{"formula": "hexagonal LaAg3Al2", "sg": "P6/mmm", "xc": "hybrid DFT (HSE06)", "volume [Å³/atom]": 21, "observed": "volume = 20.21 Å³/atom (diffraction)"}
{"formula": "Au2CuTiTe4", "sg": "I-42m", "xc": "DFT (PBEsol)", "volume [Å³/atom]": 28}
{"formula": "rhombohedral ZnSe", "sg": "R3m", "case": "+0.5% biaxial strain in the (0001) plane", "xc": "DFT (r2SCAN)", "volume [Å³/atom]": 23, "observed": "unstrained ZnSe (F-43m): volume = 22.55 Å³/atom (diffraction)"}
{"formula": "rhombohedral MoCo3Si4", "sg": "R3", "case": "-3% biaxial strain in the (10-10) plane", "xc": "DFT (r2SCAN)", "volume [Å³/atom]": 11}
{"formula": "monoclinic W2Co2NiRh", "sg": "C2", "case": "+1.6% biaxial strain in the (001) plane", "xc": "r2SCAN+SOC", "volume [Å³/atom]": 13}
{"formula": "tetragonal SmMn2Ge2", "sg": "I4/mmm", "xc": "DFT (r2SCAN)", "remark": "doubtful", "volume [Å³/atom]": 20}
{"formula": "tetragonal TiMoN2", "sg": "P4/mmm", "xc": "optB88-vdW", "volume [Å³/atom]": 10}
{"formula": "rhombohedral CdGa4P4S", "sg": "R3m", "case": "+0.75% biaxial strain in the (10-10) plane", "xc": "DFT (PBEsol)", "volume [Å³/atom]": 21}
{"formula": "Li2RaGeSe4", "sg": "I-42m", "case": "-0.8% uniaxial strain along [100]", "xc": "SOGGA", "volume [Å³/atom]": 26}
{"formula": "Ca2Co3Ag", "sg": "R-3m", "xc": "DFT (PBEsol)", "volume [Å³/atom]": 16}
{"formula": "cubic Ti6RuPd", "sg": "Pm-3", "xc": "hybrid DFT (HSE06)", "volume [Å³/atom]": 16}
{"formula": "IrCr2AsO8", "sg": "Cmmm", "xc": "DFT (PBEsol)", "volume [Å³/atom]": 10}
{"formula": "CaNi3CuB", "sg": "P6/mmm", "xc": "DFT (PBEsol)", "volume [Å³/atom]": 12}
{"formula": "orthorhombic C2P2Te3", "sg": "Pnma", "xc": "r2SCAN+rVV10", "volume [Å³/atom]": 29}
{"formula": "tetragonal Cr8Pt", "sg": "I4/mmm", "xc": "SevenNet-l3i5 (machine-learned potential)", "volume [Å³/atom]": 12}
{"formula": "tetragonal Mg5Ru4In", "sg": "P4/mmm", "xc": "HSEsol+SOC", "volume [Å³/atom]": 16}
{"formula": "monoclinic Rh5Ge", "sg": "C2/m", "xc": "PET-MAD-S 1.6 (machine-learned potential)", "volume [Å³/atom]": 14}
{"formula": "tetragonal AuAlGeSe4", "sg": "I-4", "xc": "DFT (r2SCAN)", "volume [Å³/atom]": 25}
{"formula": "orthorhombic SeO2", "sg": "P212121", "case": "at 2 GPa", "xc": "HSE06+D3", "volume [Å³/atom]": 14, "observed": "SeO2 (P42/mbc) at ambient pressure: volume = 14.58 Å³/atom (139 K, diffraction)"}
{"formula": "Zr4RhCo", "sg": "I422", "xc": "PET-OMat-S (machine-learned potential)", "volume [Å³/atom]": 19}
{"formula": "monoclinic RuSe4", "sg": "C2/m", "xc": "vdW-DF2", "volume [Å³/atom]": 25}
{"formula": "Cu2CdSnTe4", "sg": "Pmm2", "xc": "DFT (PBEsol)", "volume [Å³/atom]": 29}
{"formula": "monoclinic Ca2WTiO6", "sg": "C2/m", "xc": "DFT (LDA)", "volume [Å³/atom]": 11}
{"formula": "orthorhombic Pt3Se", "sg": "Cmcm", "case": "at 12 GPa", "xc": "DFT (PBEsol)", "volume [Å³/atom]": 15}